First-principles data

LDA predicts that ScGaTe2H2 (Pmm2) has a cell volume per atom of 17.4 Å3/atom. PBE gives monoclinic K2MgMnF6 (No. 12) a compression modulus of 52 GPa. PBE predicts that tetragonal LiInBr2 (No. 123) has a formation energy per atom of -0.99 eV/atom. LAK gives wurtzite BAs (No. 186) a cell volume per atom of 14.1 Å3/atom. Experimentally, BAs (F-43m) has a volume of 13.63 Å³/atom (diffraction). PET-OMat-S (machine-learned potential) predicts that orthorhombic ZnSnO2 (No. 74) has a cell volume per atom of 18.8 Å3/atom. HSE06@PBE predicts that rhombohedral NaLiNb2O6 (No. 146) has a computed minimum direct band gap of 5.167 eV. PBEsol predicts that monoclinic SnSi3O8 (No. 12) (biaxially strained by +1% in the (010) plane) has a computed minimum direct band gap of 3.211 eV. PET-OMat-S (machine-learned potential) gives tetragonal La2RhIn8 (No. 123) a formation energy per atom of -0.49 eV/atom. r2SCAN+SOC gives cubic AuHg3 (No. 223) (remark: doubtful) a density of states N(E) averaged over approximately EF ± 0.2 eV of 0.311 states/eV per atom. PBE gives NaCaAsO4 (Pnma) (+1.5% biaxial strain in the (001) plane) a computed minimum direct band gap of 3.673 eV. PBEsol predicts that rhombohedral BaPbH6 (No. 166) has a Hill shear modulus of 11.99 GPa, a polycrystalline Young's modulus (Hill) of 32.22 GPa, a second-order elastic constant C11 of 66.90 GPa, a second-order elastic constant C12 of 16.55 GPa, a second-order elastic constant C13 of 6.94 GPa and a second-order elastic constant C33 of 120.4 GPa. PBE predicts that rutile GeO2 (No. 136) has a cell volume per atom of 9.8 Å3/atom. In the lab, it shows a volume of 9.26 Å³/atom (diffraction). PBE predicts that ScGaAlN3 (P3m1) has a cell volume per atom of 9.9 Å3/atom. HSE06 predicts that La3Sc2InN6 (P3m1) has a computed minimum direct band gap of 1.456 eV. LDA gives rhombohedral Bi2NiAlO6 (No. 146) a density of states N(E) averaged over approximately EF ± 0.2 eV of 0.327 states/eV per atom, a DOS spin polarization near EF of 99.17 % and a largest on-site spin moment of 0.740 Bohr magnetons. PET-MAD-S 1.6 (machine-learned potential) gives half-Heusler HfNiSn (-4.5% [111] uniaxial strain, lateral dimensions fixed) (remark: without LO-TO splitting) a highest-frequency Γ mode without LO–TO splitting of 270 cm-1. LDA gives monoclinic CuZn3O4 (No. 12) (-1.5% biaxial strain parallel to (001), zero out-of-plane strain) an average nearest-neighbour interatomic distance of 1.999 Å, a smallest first-neighbour distance of copper of 1.965 Å and a longest Cu bond length in the first coordination shell of 1.965 Å. r2SCAN predicts that cubic CaMgFeH6 (No. 216) has a lowest zone-center optical phonon frequency (negative if imaginary) of 163.0 cm-1. r2SCAN gives ThB12 (Fm-3m) (at 2.5 GPa) a lowest zone-center optical phonon frequency (negative if imaginary) of 253.7 cm-1. PBE+D3(BJ) gives a free-standing 2D crystal of Ga6Te3Se2S (remark: doubtful) an ionisation energy of 5.41 eV. LDA predicts that rhombohedral Co2Cu3 (No. 166) (biaxially strained by +3% in the (0001) plane) has a density of states N(E) averaged over approximately EF ± 0.2 eV of 1.005 states/eV per atom, a DOS spin polarization near EF of -63.05 % and a largest on-site spin moment of 1.473 Bohr magnetons. PBEsol predicts that tetragonal Pb2HfTiO6 (No. 123) (at 15 GPa) has a cell volume per atom of 12.2 Å3/atom. r2SCAN gives tetragonal NaLaZr2O6 (No. 121) a formation energy per atom of -3.50 eV/atom. PBE predicts that monoclinic Pt5Pd3Si8 (No. 6) has a density of states N(E) averaged over approximately EF ± 0.4 eV of 0.254 states/eV per atom. PW91 predicts that monoclinic Ba2PbGeF12 (No. 12) (ε_[010] = -3%, uniaxial) has a hole effective mass (harmonic mean over directions) of 3.685 mₑ, a strain energy Es of 2.118 meV/atom and a σ (uniaxial, tension positive) of -1.329 GPa. PBE predicts that Ni3Cd2Si3P6 (I-43m) has a cell volume per atom of 16.8 Å3/atom. LDA predicts that trigonal Co2Pd (No. 164) (ε_[0001] = -1.5%, uniaxial) has a density of states N(E) averaged over approximately EF ± 0.2 eV of 0.932 states/eV per atom, an average Fermi velocity of 3.540 10⁵ m/s, a DOS spin polarization near EF of -61.63 % and a largest on-site spin moment of 1.778 Bohr magnetons. PBE+U gives monoclinic Cu2V2O7 (No. 12) ([100]–[010] shear strain: +2.25%) a largest on-site spin moment of 0.660 Bohr magnetons. Experiment gives unstrained Cu2V2O7 (Fdd2) an ordered moment of 0.93 μB (for Cu, neutron diffraction). r2SCAN predicts that CdZnSeTe (R3m) has a cell volume per atom of 28.7 Å3/atom. PBEsol predicts that orthorhombic Zr2PtNi (No. 38) has a cell volume per atom of 17.6 Å3/atom. LDA predicts that orthorhombic Cd3F2Br2Cl2 (No. 69) has a cell volume per atom of 26.7 Å3/atom. vdW-DF-cx predicts that tetragonal Cu2CN2 (No. 139) (biaxially strained by -0.75% in the (100) plane) has a computed Eg of 0.35 eV.